Compound  Symmetry  Case  Functional  Remark  Result  experiment
Mg2Cd2HgSe5  Imm2  -  HISS  -  calculated bandgap 2.3 eV  -
CuAsS  P-3m1, #164  -  r²SCAN+SOC  -  D(E) averaged from about 0.2 eV below to about 0.2 eV above EF 0.270 states/eV per atom  -
L12 TiCo3  Pm-3m, #221  -0.75% biaxial strain in the (001) plane  DFT (r2SCAN)  doubtful  D_calc 8.113 g/cm3; mean nearest-neighbour distance 2.517 Å; distance from titanium to the closest atom in its first coordination shell 2.517 Å; longest Ti–neighbour distance in the first coordination sphere 2.542 Å; εzz (z normal to the (001) plane) 1.225 %  -
ordered Ga0.25Al0.75N  P-43m, #215  +1.5% biaxial strain in the (111) plane, other dimensions held  hybrid DFT (HSE06)  -  calculated direct band gap 4.512 eV  Ga0.25Al0.75N (alloy, wurtzite, P63mc): band gap = 5.25 eV (film, 300 K, deep-UV photoluminescence)
HfRuFeGe  F-43m, #216  -  SevenNet-0 (machine-learned potential)  -  cell volume per atom 14 Å³ per atom  -
MgAg2  C2/c, #15  -  DFT-PBEsol  -  D(E) averaged from about 0.2 eV below to about 0.2 eV above EF 0.270 states/eV per atom; isotropically averaged Drude plasma energy 7.167 eV; product of resistivity and electron mean free path, averaged over directions 11.43 10⁻¹⁶ Ω m²  -
AlB5P5As  Pm, #6  +2% uniaxial strain along [010]  DFT (LDA)  doubtful: the gap is so narrow that the bands may be crossed or inverted  calculated direct band gap 0.166 eV  -
GdVO4  P4/nbm, #125  -2% uniaxial strain along [110]  optB86b-vdW+U+SOC  -  largest atomic spin magnetic moment 6.801 Bohr magnetons; maximum absolute local orbital moment 0.007 Bohr magnetons  -